antimony(III,V) oxide (P1), spin polarization neglected by r2SCAN meta-GGA -> volume 15.4 Å³ per atom; vs observed: SbO2 (Pna21): volume = 12.83 Å³/atom (diffraction)
SrBeI4 (I41/a) by r2SCAN meta-GGA -> volume 36.3 Å³ per atom
Cd5Te4Se (P3m1) by r2SCAN+rVV10 -> volume 33.3 Å³ per atom
MgMnScO4 (P2/m) by r2SCAN+U -> volume 11.3 Å³ per atom
Sc2Ta3Ir5 (P2/m) by r2SCAN meta-GGA -> volume 16.2 Å³ per atom
FeHfZrS5 (C2/m) by HSE06+D3 -> volume 20.0 Å³ per atom
Nb2B3S (P-3m1) by r2SCAN meta-GGA -> volume 11.8 Å³ per atom
Cu3AlO6 (C2/m) by r2SCAN+U -> volume 9.7 Å³ per atom